Computed values

Calculations on rhombohedral MgZn₃Ge₂O₈ (space group R3̄m, rhombohedral) with HSE06 yield an average volume per atom of 10.3 Å³ per atom.
With HSE06, we obtain for Na5LiCl3Br3 (space group P1) a theoretical density of 2.104 g/cm^3, a mean nearest-neighbour distance of 2.612 Å, a cell parameter a of 6.284 Å, a unit-cell edge length b of 7.614 Å, a cell length c of 8.862 Å and an average nearest-neighbor distance around Li (CN = 4) of 2.487 Å.
Calculations on tetragonal Hf₂ZrAgN (space group P4/mmm, tetragonal) with HSE06 yield a computed energy band gap of 0.00 eV.
Calculations on rhombohedral InGa₃N₄ (space group R3m, rhombohedral) with HSE06 yield a computed direct band gap of 1.754 eV. In the lab, InGa3N4 (alloy, P63mc) shows a band gap of 2.55 eV (film, 105 nm, 295 K, optical transmission).
With HSE06, we obtain for tetragonal Sr₅SSe₄ (space group I4/mmm, tetragonal) (under 1 GPa pressure) a wavenumber of the lowest-lying optical phonon at the Brillouin zone centre (negative if imaginary) of 43.92 cm^-1.
With OFR2, we obtain for tetragonal SrZn₂GaSi (space group I4mm, tetragonal) a computed energy band gap of 0.00 eV.
Calculations on rhombohedral In₃Ga₅P₂As₆ (space group R3m, rhombohedral) (under 2 GPa pressure) with r2SCAN+D4 yield a computed direct band gap of 0.478 eV.
Calculations on trigonal Cs₆Te₂SeS (space group P3, trigonal) with HSE06 yield an average volume per atom of 48.1 Å³ per atom.